WxHf1−xSe2 (x = 0.85) (P6_3/mmc, no. 194), random-alloy phase by r2SCAN+rVV10 => average volume per atom 21.2 A^3/atom
Ba2Ir0.467Sn0.533O4 (I4/mmm, no. 139), random-alloy phase by r²SCAN => average volume per atom 16.0 A^3/atom
Nb2Al0.25In0.75C (P63/mmc), random alloy by r²SCAN => average volume per atom 15.5 A^3/atom
CsScMo2O8 (P-3m1) by r²SCAN => average volume per atom 19.9 A^3/atom
AlBaGe (P-6m2, no. 187) by r²SCAN => average volume per atom 28.5 A^3/atom
Bi5O12Ru2 (C2/m, no. 12) by r²SCAN => average volume per atom 14.4 A^3/atom
cubic pyrochlore calcium pyrotantalate by r²SCAN => average volume per atom 12.9 A^3/atom; vs experiment: volume = 12.67 Å³/atom (diffraction)
beta-Sr2SiO4 (P21/c) by r²SCAN => average volume per atom 14.0 A^3/atom
PtS6V2 (C2/m, no. 12) by r2SCAN+rVV10 => average volume per atom 17.6 A^3/atom
SbOF (Pnma) by r2SCAN+rVV10 => average volume per atom 14.4 A^3/atom; vs experiment: volume = 16.62 Å³/atom (diffraction)
I7Nb3Po (P3m1, no. 156) by r2SCAN+rVV10 => average volume per atom 32.7 A^3/atom
ClCuSe2 (P2_1/c, no. 14) by r2SCAN+rVV10 => average volume per atom 23.3 A^3/atom
tetragonal CoO6OsSr2 by r²SCAN => average volume per atom 12.1 A^3/atom
AsCsMn (P4/nmm, no. 129) by r2SCAN+rVV10 => average volume per atom 28.2 A^3/atom
MgO20V8 (Pm, no. 6) by r2SCAN+rVV10 => average volume per atom 12.2 A^3/atom
Al7N8Y (Cm, no. 8) by r²SCAN => average volume per atom 11.3 A^3/atom